{"compound": "Co3Ni", "space_group": "P4/mmm, #123", "method": "vdW-DF-cx", "density of states within about 0.2 eV of the Fermi level [states/eV per atom]": 1.101, "mean Fermi velocity [10⁵ m/s]": 3.035, "spin polarisation near the Fermi level [%]": -71.19, "largest spin moment on one atom [μB]": 1.601}
{"compound": "TiCu", "space_group": "P-6m2, #187", "method": "DFT (PBE)", "volume [Å³/atom]": 14.5, "observed": "TiCu (P4/mmm): volume 14.08 Å³/atom (diffraction)"}
{"compound": "rock-salt TiN", "space_group": "Fm-3m", "system": "neutral O interstitial, 32-atom cell, N-rich", "method": "MACE-MPA-0 (machine-learned potential)", "formation energy [eV]": 1.68}
{"compound": "alpha-molybdic anhydride", "method": "optB88-vdW", "calculated smallest direct gap [eV]": 2.651, "observed": "MoO3 (orthorhombic alpha-MoO3, Pnma): smallest direct gap 3.2 eV (nanostructure, diffuse reflectance spectroscopy)"}
{"compound": "calcium zirconium trioxide", "space_group": "P3m1, #156", "system": "neutral missing Zr atom, under +2% of biaxial strain in the (0001) plane (on the ordered crystal's own axes), 30-atom cell", "method": "DFT (LDA)", "mean outward shift of the defect site's first shell of neighbours [Å]": -0.291, "largest shift of a host atom [Å]": 1.020}
{"compound": "WCoIr", "space_group": "Imma, #74", "method": "DFT (r2SCAN)", "net magnetic moment [μB/atom]": 0.54}
{"compound": "Si2N2O", "space_group": "Cmc21", "system": "(110) surface, 9.4 Å film", "method": "PBE+D4", "calculated band gap [eV]": 3.64}
{"compound": "Sc3BiS2Se2Te2", "system": "2D sheet", "method": "DFT (LDA)", "remark": "doubtful", "ionization energy [eV]": 5.85}
{"compound": "CoMnAs2", "space_group": "Pmn21", "method": "SevenNet-0 (machine-learned potential)", "shear modulus (Hill average) [GPa]": 49.75, "Young's modulus (Hill average) [GPa]": 131.3}
{"compound": "Li2NbBiO6", "space_group": "R-3", "method": "MACE-MPA-0+D3(BJ) (machine-learned potential)", "volume [Å³/atom]": 11.6}
{"compound": "Ti2AgCu", "space_group": "P4mm, #99", "system": "(110)-oriented surface, 6.7 Å film", "method": "DFT (PBE)", "work function [eV]": 4.24}
{"compound": "ordered CdSe0.5Te0.5", "space_group": "P3m1, #156", "system": "(11-20)-oriented surface, 6.7 Å film", "method": "HSE06@PBE", "ionization energy [eV]": 6.08}
{"compound": "B2 NiMn", "space_group": "Pm-3m, #221", "method": "DFT (PBE)", "density of states within about 0.2 eV of the Fermi level [states/eV per atom]": 0.746, "mean Fermi velocity [10⁵ m/s]": 3.607, "spin polarisation near the Fermi level [%]": -57.90, "largest spin moment on one atom [μB]": 3.474}
{"compound": "tungsten silicide", "space_group": "Fmmm, #69", "method": "DFT (PBEsol)", "volume [Å³/atom]": 13.4, "observed": "WSi2 (I4/mmm): volume 13.48 Å³/atom (diffraction)"}
{"compound": "A15 Nb3Sn", "space_group": "Pm-3n", "system": "neutral C interstitial, 32-atom cell", "method": "DFT (PBE)", "remark": "doubtful", "density of states within about 0.4 eV of the Fermi level [states/eV per atom]": 0.895}
{"compound": "Bi3Sb3Te4Se2", "space_group": "P3m1, #156", "system": "neutral Sb interstitial, 36-atom cell, from the pure elements", "method": "PBE+D3(BJ)", "remark": "doubtful", "formation energy [eV]": 2.17}
{"compound": "chalcopyrite MgSiN2", "space_group": "I-42d", "method": "HSE06@PBE", "calculated band gap [eV]": 4.76, "observed": "MgSiN2 (Pna21): band gap 5.6 eV (X-ray emission and absorption)"}
{"compound": "CoCu5", "space_group": "R-3m, #166", "method": "DFT (PBEsol)", "lattice constant a [Å]": 3.884, "lattice constant c [Å]": 18.46}
{"compound": "InGaNSb", "space_group": "R3m", "method": "DFT (PBE)", "remark": "doubtful", "mean Fermi velocity [10⁵ m/s]": 4.160}
{"compound": "Pb2SnO3", "space_group": "P21/m", "system": "neutral Cu interstitial, 24-atom cell", "method": "rev-vdW-DF2", "largest shift of a host atom [Å]": 0.207}
{"compound": "ordered TiTe0.25S0.75", "space_group": "P-6m2, #187", "method": "SCAN", "remark": "doubtful: it includes the strain energy of another functional's geometry", "formation energy [eV/atom]": -1.33}
{"compound": "ordered WGe0.5Si1.5", "space_group": "P2/m, #10", "method": "DFT (PBEsol)", "density of states within about 0.4 eV of the Fermi level [states/eV per atom]": 0.161}
{"compound": "Hf2ZrSnO8", "space_group": "Pmmm", "system": "neutral O vacancy (next to 2 Hf and 1 Zr), 24-atom cell, from the pure elements", "method": "r2SCAN+rVV10", "remark": "doubtful: it includes the strain energy of another functional's geometry", "formation energy [eV]": 7.51}
{"compound": "CaHfO2Te", "space_group": "I4mm, #107", "system": "(100)-oriented surface, 3.8 Å film", "method": "DFT (r2SCAN)", "remark": "doubtful: it includes the strain energy of another functional's geometry", "surface energy [J/m2]": 0.68}
{"compound": "wurtzite boron monophosphide", "space_group": "P63mc, #186", "system": "Ge substituting for P, 1 in 18", "method": "PET-OMat-S+D3(BJ) (machine-learned potential)", "substitution energy [eV]": 2.13}
{"compound": "SrCa2F6", "system": "(110) slab, about 10 Å thick ({111} on the underlying cubic axes), with Br for the outermost F", "method": "DFT (LDA)", "electron affinity [eV]": 3.86}
{"compound": "ordered Hf0.25Zr0.75O2", "space_group": "I-42m, #121", "system": "Y substituting for Zr (site 2 of 2), 16.7% Y", "method": "DFT (LDA)", "remark": "doubtful: the moment doesn't fit the electron count, so bands are partly filled on this k-mesh", "net spin moment of the cell [μB]": 0.505, "largest spin moment on one atom [μB]": 0.048}
{"compound": "calcium pernitride", "space_group": "I4/mmm, #139", "system": "neutral missing N atom, 24-atom cell, N-rich", "method": "DFT (r2SCAN)", "formation energy [eV]": 0.28}
{"compound": "GaAl2N3", "space_group": "P3m1, #156", "system": "neutral missing Al atom (site 1 of 2), 24-atom cell, from the pure elements", "method": "PBE+D3(BJ)", "remark": "doubtful: it includes the strain energy of another functional's geometry", "formation energy [eV]": 9.39}
{"compound": "ordered PtGe0.5Si0.5", "space_group": "Pmc21, #26", "system": "In substituting for Ge, 1 in 8", "method": "DFT (LDA)", "lattice constant a [Å]": 3.640, "lattice constant b [Å]": 6.009, "lattice constant c [Å]": 5.647, "mean distance from the doped site to its 8 nearest neighbours [Å]": 2.729, "change in volume per atom [%]": 1.060}
{"compound": "zirconium disulphide", "space_group": "Pca21, #29", "system": "(100)-oriented surface, 12.8 Å film", "method": "hybrid DFT (HSE06)", "electron affinity [eV]": 2.72}
{"compound": "Mg5ZnO6", "space_group": "P31m, #157", "method": "DFT (PBEsol)", "lattice constant a [Å]": 5.680, "lattice constant c [Å]": 5.091, "density [g/cm³]": 3.302, "mean distance to the nearest neighbour [Å]": 1.971, "mean distance from Mg to its 4 nearest neighbours [Å]": 1.975}